First-principles data

| compound | symmetry | system | expt. | functional | cell volume per atom [Å^3/atom] |
|---|---|---|---|---|---|
| BaFeCoP2 | F222 | - | - | SevenNet-l3i5 (machine-learned potential) | 18 |
| V5Tl | Cmmm | - | - | PBEsol | 14 |
| Pd₇Ti | Fm3̄m | pressure: 3 GPa | - | PBEsol | 14 |
| CrCsS₇Sb₂ | C2 | - | - | r²SCAN | 31 |
| AuTaBr6 | R-3 | - | - | HSE06 | 30 |
| Hf₂Mo₃Nb | R3̄m | (0001) in-plane biaxial strain of -1% | - | PET-MAD-S 1.6 (machine-learned potential) | 18 |
| L12 TiCo3 | Pm-3m | - | volume 11.38 Å³/atom (diffraction) | PBEsol | 11 |
| Pd₄V₅W₃ | Imm2 | - | - | r²SCAN | 15 |
| KZrTe2 | R3m | - | - | HSE06 | 31 |
| Br₃HgK | Pm3̄m | - | - | optB88-vdW | 35 |
| Ca₂MnS₃ | C2/m | - | - | PBEsol | 20 |
| Au₄NbZn₃ | P4/mmm | - | - | r²SCAN | 16 |
| Ba₂Hf₂O₈Zr | C2/m | - | - | r²SCAN | 16 |
| Al₈CN₄S₂Si | Amm2 | under uniaxial strain of -1.5% in the [100] direction | - | MACE-MPA-0 (machine-learned potential) | 14 |
| NOTi₁₀ | P1̄ | under uniaxial strain of +2% in the [001] direction | - | PBEsol | 15 |
| Cu₅MgS₅Se | P3m1 | (0001) in-plane biaxial strain of +1.5% | - | r²SCAN | 19 |